[r2SCAN] Mg4 S1 Se1 Te2 (Cm): computed Eg (direct) = 2.230 eV
[M06-SX] MgZn4SeTe4 (Imm2), +2.4% uniaxial strain along [001]: computed Eg (direct) = 2.289 eV
[MS1] potassium palladium hydride K₂PdH₆ (Fm3̄m): computed Eg (direct) = 4.170 eV
[HSE06] Mg2 S1 Te1 (P3m1), uniaxially strained by -3% along [0001], zero transverse strain: computed Eg (direct) = 2.537 eV, E(ε) − E(0) = 5.764 meV/atom, axial stress under uniaxial loading (tensile positive) = -2.205 GPa
[HSE06] Pb4CdS3Se2 (I4mm): computed Eg (direct) = 1.067 eV, hole conductivity effective mass (directional harmonic mean) = 0.232 m₀
[r2SCAN] Ra1 S1 Sr1 Te1 (R3m): computed Eg (direct) = 2.550 eV
[LAK] cesium lanthanum mercury bromide CsLaHgBr₆ (P312), pressurized to 1 GPa: computed Eg (direct) = 2.441 eV
[DSH] Cd3 Mg2 S4 Se1 (R3m), +1.5% biaxial strain parallel to (101̄0): computed Eg (direct) = 2.575 eV
[PBE0] Be3 Cd2 S2 Te3 (R3m): computed Eg (direct) = 1.643 eV
[r2SCAN] zirconium oxide ZrO₂ (P4₂/nmc), +2% [100] uniaxial strain: computed Eg (direct) = 4.590 eV [measured: ZrO2 (tetragonal, P42/nmc): smallest direct gap = 5.87 eV (film, nanostructure, 5 nm layers in Al2O3 nanolaminate, Al2O3 absorption subtracted, optical transmission and reflection)]
[PBEsol] beryllium mercury zinc selenide Be₂HgZnSe₄ (Cm): computed Eg (direct) = 1.063 eV
[CAM-B3LYP] Be2 Cd2 S3 Se1 (Amm2), pressurized to 2.5 GPa: computed Eg (direct) = 5.365 eV
[HSE06] lanthanum tantalum oxide LaTaO₄ (I4₁/a): computed Eg (direct) = 6.559 eV
[DD-PBE0] sodium magnesium zinc arsenide Na₂MgZnAs₂ (P4̄m2): computed Eg (direct) = 1.034 eV
[r2SCAN] As1 Ba1 O3 (R3m) (remark: doubtful: two programs disagree under PBEsol): computed Eg (direct) = 2.024 eV
[HSE06] GeSi5N8 (F-43m), -0.8% uniaxial strain along [111]: computed Eg (direct) = 4.811 eV, E(ε) − E(0) = 1.272 meV/atom, axial stress under uniaxial loading (tensile positive) = -6.061 GPa
[PBEsol+D3(BJ)] orthorhombic SiS₂ (Ibam), -2.25% [010] uniaxial strain (remark: doubtful: it relaxed to a cell whose proportions differ from the given one's by over 8%): computed Eg (direct) = 2.641 eV
[OFR2] magnesium copper phosphide MgCuP (P4/nmm): computed Eg (direct) = 0.621 eV
[rev-vdW-DF2] γ-InSe (R3m), -1.6% [112̄0] uniaxial strain: computed Eg (direct) = 0.258 eV [measured: unstrained InSe (rhombohedral, R3m): smallest direct gap = 1.35 eV]
[HSE06] Br3 I1 Pt2 (P1): computed Eg (direct) = 2.482 eV
[HSE06] Ge1 Rb2 Se4 Zn1 (I4̄2m), -2% biaxial strain parallel to (100): computed Eg (direct) = 3.074 eV
[ωB97X] c-BN: computed Eg (direct) = 15.87 eV [measured: BN (hexagonal (layered), P63/mmc): smallest direct gap = 6.42 eV (film, 300 K, photocurrent excitation spectroscopy)]
[r²SCAN+D3(BJ)] Ir4 P4 S1 Te3 (R3), +1.5% biaxial strain parallel to (0001): computed Eg (direct) = 1.586 eV
[PBEsol] AgHg2ScSe3S (Cm), on the lattice of AgHg2GaSe3S: computed Eg (direct) = 0.892 eV
[HSE12s] Cl (P2₁/c), pressurized to 1.5 GPa: computed Eg (direct) = 3.817 eV
[DD-r²SCANH] B1 Se1 (R3̄m): computed Eg (direct) = 4.111 eV
[evGW0@r²SCAN] Ag1 O3 P1 (C2/m), constrained to the AgAsO₃ lattice: computed Eg (direct) = 2.418 eV
[HSE06] calcium aluminum arsenide Ca₃Al₂As₄ (C2/c), +2.4% biaxial strain in (010), no Poisson relaxation: computed Eg (direct) = 1.848 eV, E(ε) − E(0) = 9.868 meV/atom, mean in-plane stress (negative in compression) = 2.492 GPa
[DD-PBE0] scandium zinc gallium oxide ScZnGaO₄ (Imma): computed Eg (direct) = 5.248 eV
[v2-sregTM] Br1 Ge1 I2 In1 (Cm): computed Eg (direct) = 1.643 eV
[r²SCAN+rVV10] cadmium lead oxide CdPbO₃ (R3̄): computed Eg (direct) = 0.300 eV
[GW (G0W0 from HSE06)] Na2SrGeCl6 (R3), on the lattice of Ag2SrGeCl6: computed Eg (direct) = 6.500 eV